[rev-vdW-DF2] CrSCl (P3m1), at 2 GPa: magnetic moment per atom = 1.00 μB/atom
[PBEsol+SOC] MnCo2Ge (Fm-3m): magnetic moment per atom = 1.25 μB/atom; vs expt.: net moment 1.25 μB/atom (at 5 K, by SQUID magnetometry, on a polycrystal)
[DFT-PBEsol] tetragonal MnSnGe (I4mm), ↑↑↓↓ spin order: magnetic moment per atom = 0.00 μB/atom
[DFT-PBEsol] EuSe2 (I4/mmm): magnetic moment per atom = 2.12 μB/atom; vs expt.: EuSe2 (tetragonal, I4/mcm): saturation moment per atom 2.333 μB (single crystal, in a saturating field, 2 K, isothermal magnetisation)
[hybrid DFT (HSE06)] FeSbO4 (I41md), +1.2% biaxial strain in the (001) plane: magnetic moment per atom = 0.00 μB/atom
[vdW-DF-C09] monoclinic Li2CrBr4 (C2/m), (010) biaxial strain, ε = +0.8%: magnetic moment per atom = 0.00 μB/atom
[rVV10] PuRh2Si2 (I4/mmm), +3% biaxial strain in the (100) plane, other dimensions held (remark: not the ground state): magnetic moment per atom = 1.09 μB/atom
[hybrid DFT (HSE06)] rhombohedral CdLa2MnO6 (R-3), using the MgLa2MnO6 cell parameters: magnetic moment per atom = 0.30 μB/atom
[rev-vdW-DF2] orthorhombic MnFe3PtNi (Pmm2), 7.5 GPa (remark: doubtful): magnetic moment per atom = 0.89 μB/atom
[DFT (r2SCAN)] tetragonal Ce2Ir3PdSi4 (P-4m2), 10 GPa: magnetic moment per atom = 0.12 μB/atom
[DFT (r2SCAN)] orthorhombic Ti3Co3RuAl (C222_1), [100], [010] shear strain component = +4.5%: magnetic moment per atom = 0.25 μB/atom
[PBEsol+SOC] cubic MnIrCoSn (F-43m): magnetic moment per atom = 1.25 μB/atom
[optB88-vdW] tetragonal Ti5Co (P4/mmm): magnetic moment per atom = 0.03 μB/atom
[PBEsol+SOC] CsKMnCl4Br2 (I-4m2): magnetic moment per atom = 0.33 μB/atom
[DFT (LDA)] orthorhombic MnAuNiAl (Pmmm), using the MnRhNiAl cell parameters: magnetic moment per atom = 0.90 μB/atom
[BEEF-vdW] Ta2ReS4Se2 (P3m1) (remark: doubtful: the cell isn't fully relaxed): magnetic moment per atom = 0.00 μB/atom
[DFT (r2SCAN)] trigonal Mn3Hg3S4Te2 (P3m1), using the Zn3Hg3S4Te2 cell parameters: magnetic moment per atom = 1.25 μB/atom
[DFT-PBE] hexagonal CaCr2Ga9 (P6/mmm): magnetic moment per atom = 0.00 μB/atom
[SCAN] trigonal RbMgCrBr6 (P312): magnetic moment per atom = 0.33 μB/atom
[hybrid DFT (HSE06)] RuAgF6 (R-3), -1.2% uniaxial strain along [0001]: magnetic moment per atom = 0.38 μB/atom
[DFT (r2SCAN)] monoclinic V2MnSn5Si (C2), (001) biaxial strain, ε = +2.4%: magnetic moment per atom = 0.68 μB/atom
[BLYP] tetragonal YbFe2Ge2 (I4/mmm), FM (remark: 4f moments left out): magnetic moment per atom = 0.67 μB/atom
[HISS] tetragonal MgCrSi4O10 (P4/ncc): magnetic moment per atom = 0.25 μB/atom
[DFT (r2SCAN)] CuCr5Se8 (F-43m): magnetic moment per atom = 1.07 μB/atom